{"compound": "Hf3IrAl3Si2 (10-10)", "space_group": "P-62m", "system": "film 11.3 angstroms in thickness", "method": "HSE06", "work function [eV]": 3.62}
{"compound": "Cr2SbTe6 (11-20)", "space_group": "P-31m", "system": "film 3.5 angstroms in thickness", "method": "r²SCAN", "remark": "not the ground state", "work function [eV]": 4.85}
{"compound": "1T-TiTe2", "space_group": "P-3m1", "system": "sheet, 3 layers", "method": "r²SCAN+D3(BJ)", "work function [eV]": 4.97, "measured": "TiTe2 (1T-CdI2 type, P-3m1): work function 5.5 eV ((001) face, very-low-energy electron diffraction)"}
{"compound": "PtPd5GeSi2 (010)", "space_group": "Amm2", "system": "film 16.7 angstroms in thickness", "method": "r²SCAN+SOC", "work function [eV]": 4.66}